First-principles data

trigonal intermetallic Li5Al4(10-10) surface (P-3m1), 15.4 Å film by PBEsol → vacuum work function 3.42 eV
güggenite (MgCu2O3), (100) slab, 8.1 Å film by PBEsol → total magnetic moment per atom 0.00 μ_B/atom
Na3AlP2 (C2/c), neutral Na vacancy (6-fold site), 24-atom cell by PBEsol → maximum atomic displacement in the host lattice 0.445 Å
hexagonal intermetallic AgAl (P-6m2) by PBEsol → length of lattice vector a 2.937 Å, c 4.337 Å
rock-salt TiC (Fm-3m), (001) surface, 6.4 Å film by MEAM (force field) → surface energy per unit area 2.96 J/m²; vs lab value: TiC (Fm-3m): mean surface energy = 1.19 J/m² (polycrystal)
L10 NiFe by PBEsol → length of lattice vector a 2.467 Å, c 3.534 Å; vs lab value: a = 2.533, c = 3.582 Å (diffraction)
tetragonal cesium silver oxide (CsAgO) (I4/mmm), neutral O vacancy, 36-atom cell, from the pure elements by PBE → energy of formation 2.62 eV
orthorhombic ordered Ge0.125Si0.875(010) surface (Cmm2), 19.0 Å film, hydrogen-capped by HSE06@PBE → EA 3.70 eV
monoclinic indium aluminum nitride (InAl2N3) (P21), Cd incorporated on the In sublattice, 1 in 4 by PBE → length of lattice vector a 3.226 Å, unit-cell parameter b 5.282 Å, c 8.811 Å, average nearest-neighbor distance at the 4-coordinate dopant site 2.230 Å, relative change in mean atomic volume 0.309 %
ScCu3In2O6 (C2/m), (010) surface, 14.8 Å film by HSE06 → calculated smallest valence-to-conduction band gap at the same k-point 1.733 eV
Ni2PdSb4 (C2/m) by PBEsol → density of states within about 0.4 eV of the Fermi energy 0.516 states/eV per atom, ΔE_mix vs. C2/m Ni3Sb4 and C2/m Pd3Sb4 7.577 meV per atom
orthorhombic palladium nickel germanide (PdNiGe2) (Pmc21), (010) slab, 6.0 Å film by PBEsol → vacuum work function 4.29 eV
GaS (R-3m) by PBE+D4 (remark: doubtful: it includes the strain energy of another functional's geometry) → heat of formation -0.71 eV atom⁻¹; vs lab value: GaS (P63/mmc): formation enthalpy = -46.4 kcal/mol, or -1.01 eV/atom (298 K, combustion calorimetry)
NiAl4 (C2/m), neutral Al-on-Ni antisite, 30-atom cell, Ni-rich by PET-OMat-S (machine-learned potential) → energy of formation 1.17 eV
monoclinic ordered WVS2.5Te1.5 (Cm), neutral S vacancy (site 2 of 5), 24-atom cell by r2SCAN → density of states within about 0.4 eV of the Fermi energy 0.388 states/eV per atom, spin polarization ratio near the Fermi energy -8.98 %, net spin magnetisation per cell 3.234 Bohr magnetons, largest atomic spin magnetic moment 0.758 Bohr magnetons
zinc blende Si0.5Ge0.5 by PBE → density ρ 3.817 g/cm^3, mean NN distance 2.423 Å, average bond length from Ge to its 4 closest atoms 2.423 Å, average bond length from Si to its 4 closest atoms 2.423 Å
monoclinic ordered Mg0.25Cd0.75S0.5Se0.5(010) surface (Cm), 8.4 Å film by PBEsol → surface energy per unit area 0.40 J/m²
c-BAs(110) surface, 20.4 Å film by PBE+D3(BJ) (remark: doubtful: it includes the strain energy of another functional's geometry) → surface energy per unit area 1.84 J/m²
tetragonal intermetallic YMnAl(100) surface (P4/nmm), 8.4 Å film by PBEsol → vacuum work function 3.66 eV
cubic ordered Mg0.5Zn0.5In2O4 (F-43m) by r²SCAN+D4 → average high-frequency dielectric constant 3.931, polarization-averaged long-wavelength refractive index 1.983, ne − no 0.000
c-BN(110) surface, 7.7 Å film by PBE → EA 4.13 eV; vs lab value: BN (cubic, F-43m): electron affinity = -0.3 eV
rhombohedral ordered In0.5Ga0.5P (R-3m), neutral P vacancy, 28-atom cell by r2SCAN → density of states within about 0.4 eV of the Fermi energy 0.283 states/eV per atom
MgO (Fm-3m), (110) surface, 12.0 Å film by PBE → mean NN distance 2.067 Å, film thickness t from the outermost nuclear positions 10.43 Å, minimum atomic pair distance r_min 2.019 Å
rhombohedral PI3 (R-3) by r²SCAN+D3(BJ) → incompressibility 8 GPa
dhcp Ag(10-10) surface, 4.9 Å film by MACE-MPA-0 (machine-learned potential) → surface energy per unit area 0.72 J/m²; vs lab value: Ag (Fm-3m): mean surface energy = 1.14 J/m²
intermetallic KMgBi, (100) surface slab, about 7 Å thick (on the ordered crystal's own axes), with Hg for the outermost K by PBE+rVV10L → calculated energy band gap 0.00 eV
hexagonal tungsten nickel silicide (W2Ni3Si) (P63/mmc) by PBE → average volume per atom 12.3 Å3/atom
2H-WTe2 (P63/mmc), nanosheet, 1 layer by rev-vdW-DF2 → heat of formation 0.06 eV atom⁻¹
rhombohedral NiClI (R3m) by PET-OMat-S+D3(BJ) (machine-learned potential) → heat of formation -0.60 eV atom⁻¹
monoclinic TiSiGe(001) surface (P2/c), 12.0 Å film by r2SCAN → vacuum work function 4.75 eV
trigonal InAlAsN (P3m1) by LDA (remark: doubtful: it includes the strain energy of another functional's geometry) → heat of formation -0.23 eV atom⁻¹
trigonal TiMo3CN3 (P3m1) by PBEsol → density of states within about 0.4 eV of the Fermi energy 0.500 states/eV per atom